Q: What does G₀W₀@r2SCAN give for Mg2HgZnSe4 [I-42m, tetragonal]?
A: The computed band gap by G0W0 is 2.55 eV.

Task: estimate the r²SCAN result for the (111) surface plane of Hf4TaRu5 [P4/mmm, tetragonal].
Answer: work function 4.25 eV

Q: What does r2SCAN+rVV10 give for SrAuGa [Pnma, orthorhombic]?
A: The bulk modulus is 62 GPa.

Task: estimate the r²SCAN result for a neutral Ti vacancy in Ti2TaGe2 [P4/mbm, tetragonal] (under titanium-rich conditions).
Answer: formation energy 3.29 eV

Q: What does r²SCAN give for orthorhombic SrZrO3 [Pnma, orthorhombic]?
A: The density is 5.43 g/cm³, the energy above competing phases is -38 meV/atom and the cohesive energy is 6.78 eV/atom.
When it is measured, the density is 5.45 g/cm³.

Q: What does r²SCAN give for ZrIrAs [Pnma, orthorhombic]?
A: The volume is 16.6 Å³/atom.

Task: estimate the r2SCAN+rVV10 result for Sc4GeSe3 [R-3m, rhombohedral].
Answer: computed band gap 0.00 eV

Task: estimate the GGA-PBEsol result for Ba5BiIr4O18 [P1].
Answer: volume 15.7 Å³/atom

Q: What does r2SCAN+rVV10 give for BiIn3S6 [P21/m, monoclinic]?
A: The density is 5.36 g/cm³, the energy above competing phases is 25 meV/atom and the cohesive energy is 3.55 eV/atom.

Q: What does r²SCAN give for beta-GdH2?
A: The magnetic moment is 0.00 μB/atom.

Task: estimate the r²SCAN result for Dy3CoGe3 [C2/m, monoclinic].
Answer: bulk modulus 91 GPa

Q: What does r²SCAN give for SrCaP2 [P-62m]?
A: The formation energy is -1.27 eV/atom.

Q: What does r2SCAN+rVV10 give for SrPrCuSe3 [Pnma, orthorhombic] (remark: 4f levels left out)?
A: The computed band gap is 1.22 eV.

Q: What does r2SCAN+rVV10 give for InZr2S4 [P2/m, monoclinic]?
A: The magnetic moment is 0.00 μB/atom.

Q: What does GW (G₀W₀@HSE06) give for La3AgSiS7 [P63, hexagonal] (start: HSE06)?
A: The computed band gap is 3.10 eV.

Task: estimate the DD-r2SCANH with spin-orbit coupling result for WSeS [P-3m1].
Answer: computed band gap 1.34 eV
As measured, WSeS (P3m1) has an optical gap of 1.89 eV (film, 1 layer, 4 K, reflectance contrast and photoluminescence).

Task: estimate the r2SCAN+rVV10 result for the (010) surface of ZrGe2 [Cmcm].
Answer: work function 4.32 eV

Q: What does r2SCAN, against HSE06's band edges give for Co on B's site in MgB7 [Imma]?
A: The defect's donor level, below the conduction-band bottom is 1.41 eV, the defect's acceptor level, above the valence-band top is 1.99 eV and the defect's deepest level, from the nearer band edge is 0.75 eV.

Task: estimate the r²SCAN result for the (100) surface plane of MgCu2 [Fd-3m, cubic].
Answer: surface energy 1.43 J/m2

Task: estimate the r²SCAN result for Ir4ZnB3 [Pmmm].
Answer: magnetic moment 0.00 μB/atom

Q: What does r²SCAN give for interstitial H in Ti5NbC4 [C2/m]?
A: The binding energy of one added H atom is 0.85 eV, the volume that one added H atom takes up is 0.0 Å³ and the change of the cell's net moment with one H atom added is -0.15 μB.

Q: What does DD-r2SCANH with spin-orbit coupling give for MgZn2S3 [Cmc21]?
A: The computed band gap is 4.64 eV.

Q: What does r2SCAN, against HSE06's band edges give for a Br interstitial in Ag6SiO4(SO4) [I41/amd, tetragonal]?
A: The defect's acceptor level, above the valence-band top is 0.74 eV and the defect's deepest level, from the nearer band edge is 0.16 eV.

Task: estimate the r2SCAN+U result for AgMnF4 [P21/c].
Answer: bulk modulus 60 GPa

Q: What does r2SCAN (on a learned potential's structures, which DFT didn't relax again where its forces were small, with any size correction from that potential's own relaxations) give for BaSi2O5 [Pnma] (remark: here with no correction for the supercell's size)?
A: The migration barrier for interstitial Cu along the easiest path is 0.477 eV.

Task: estimate the the study of a molecule's splitting in DFT (r2SCAN, on a path from the gas that only a learned potential relaxed) result for the (11-21) surface of GdNiZn [P-62m] (remark: on the GdNi side of (11−21)).
Answer: barrier to splitting gaseous H2S in r2SCAN 0.00 eV

Task: estimate the r²SCAN result for the (010) surface of Nb4O5 [Cmmm] (remark: on (010), C next to Nb, H to O).
Answer: energy of CH4's fragments side by side in r2SCAN 1.35 eV

Task: estimate the r2SCAN+rVV10 result for Ni2InSbO6 [R3, rhombohedral] (temperature: 300) (remark: without scattering by spins).
Answer: lattice thermal conductivity in its best direction at 300 K by the Boltzmann equation in r2SCAN 14.18 W/(m K), mean lattice thermal conductivity with one isotope of each element at 300 K by the Boltzmann equation in r2SCAN 14.27 W/(m K), lattice thermal conductivity along a at 300 K by the Boltzmann equation in r2SCAN 14.18 W/(m K), lattice thermal conductivity along b at 300 K by the Boltzmann equation in r2SCAN 14.18 W/(m K) and lattice thermal conductivity along c at 300 K by the Boltzmann equation in r2SCAN 14.17 W/(m K)

Task: estimate the r²SCAN result for interstitial C in Y2HfN3 [Immm].
Answer: binding energy of one added C atom -2.48 eV, volume that one added C atom takes up 13.0 Å³ and change of the cell's net moment with one C atom added 0.00 μB

Q: What does r2SCAN+U give for Co2As2O5 [Pccn, orthorhombic] (remark: the magnetic order is undecided)?
A: The magnetic moment is 0.00 μB/atom.

Q: What does r²SCAN give for La2MgGa6 [P-3m1, trigonal]?
A: The shear modulus is 45 GPa and the Young's modulus is 111 GPa.

Q: What does HSE give for Ba2MnTeO6 [Fm-3m, cubic]?
A: The formation energy is -2.17 eV/atom.